DFT results

DFT-PBEsol gives AgGa5S4Se4 [P-42m, No. 111] an electron band mass of 0.16 m0.
DFT-PBEsol predicts that Ga3P2Sb [I-4m2, No. 119] has a V/N of 22.7 Å³ per atom.
In the lab, CdS (P63mc) shows a band gap of 2.42 eV. DFT-HSE06 gives rock-salt CdS [Fm-3m] a calculated VBM–CBM gap of 1.23 eV.
AK13 gives Al3P2Sb [Cm, No. 8] (same cell size and shape as Ga3P2Sb) a calculated VBM–CBM gap of 1.77 eV.
PET-OMat-S (machine-learned potential) predicts that Ni3Sn4 [C2/m, No. 12] (+1.2% [010]/[100] shear strain) has a min. optical phonon freq. at Γ (imag. as negative) of 93.85 cm⁻¹.
r2SCAN+SOC predicts that Sr2IrGaN [P4/mmm] has a calculated VBM–CBM gap of 0.00 eV.
LDA (VWN) gives MnRh2Al3 [P4/mmm, No. 123] ((001) in-plane biaxial strain of +1.5%, no out-of-plane cell relaxation) a N(E) within ~0.2 eV of EF of 0.394 states/eV per atom, a spin polarization ratio near the Fermi energy of -3.28 % and a maximum local spin moment of 2.271 Bohr magnetons.
PET-OMat-S (machine-learned potential) predicts that RbReCl6 [R-3, No. 148] (remark: without LO-TO splitting) has an ω_max(Γ) of 361 cm⁻¹.
r2SCAN+rVV10 predicts that Ba3NiO4 [I4/mmm, No. 139] (remark: doubtful) has a reciprocal of the direction-averaged inverse hole effective mass of 2.873 m0.
DFT (LDA) gives Ruddlesden-Popper Ba2ZrO4 [I4/mmm] a calculated VBM–CBM gap of 3.04 eV.
DFT-r2SCAN predicts that Ta2TiWSi4 [Pmm2, No. 25] (remark: doubtful) has a c-axis length of 5.059 Å.
SevenNet-0 (machine-learned potential) gives Sr2LiO2Br [R-3m, No. 166] a ΔHf of -2.35 eV per atom.
DFT-PBEsol predicts that MgPb2SSe2 [Cmc21, No. 36] (remark: doubtful) has a static dielectric constant κ of 53.5.
BEEF-vdW predicts that RbMgSbI6 [P312, No. 149] (at a pressure of 4 GPa) has a calculated lowest direct band-gap energy E_dir of 2.340 eV.
DFT-PBEsol gives Ba3Fe2PbO9 [P-3m1, No. 164] (remark: not the ground state) a min. optical phonon freq. at Γ (imag. as negative) of -200.5 cm⁻¹.
DFT-HSE06 predicts that Ca2Pb3Bi2O2 [P-4m2, No. 115] has a min. optical phonon freq. at Γ (imag. as negative) of -75.05 cm⁻¹.
CAM-B3LYP gives Ga3Al2BAs6 [P3m1, No. 156] a calculated lowest direct band-gap energy E_dir of 3.334 eV.
PBEsol+U predicts that BaHfV2O8 [P-3m1, No. 164] has a min. optical phonon freq. at Γ (imag. as negative) of -25.66 cm⁻¹.
PET-MAD-S 1.6 (machine-learned potential) predicts that Ru4RhAl [P-6m2, No. 187] has a B0 of 235 GPa.
DFT-r2SCAN predicts that Co5Pd [P-3m1] (at 5 GPa) has a calculated VBM–CBM gap of 0.00 eV.
OFR2 predicts that VWNbRu [F-43m, No. 216] (same cell size and shape as VWMoRu) has a N(E) within ~0.2 eV of EF of 0.626 states/eV per atom.
DFT-HSE06 gives 3R-cuprous aluminate (+0.8% axial strain in the [11-20] direction) a calculated VBM–CBM gap of 3.48 eV.
DFT-PBEsol predicts that CaZnBr2 [R-3m, No. 166] has a reciprocal of the direction-averaged inverse hole effective mass of 1.382 m0, a polycrystalline shear modulus in the Voigt-Reuss-Hill approximation of 4.26 GPa, a modulus of elasticity (Hill average) of 10.74 GPa, an elastic stiffness coefficient c11 of 23.49 GPa and an elastic stiffness coefficient c12 of 5.30 GPa.
DFT-r2SCAN predicts that La3LuLi4O4 [I4mm] (remark: without LO-TO splitting) has an ω_max(Γ) of 534 cm⁻¹.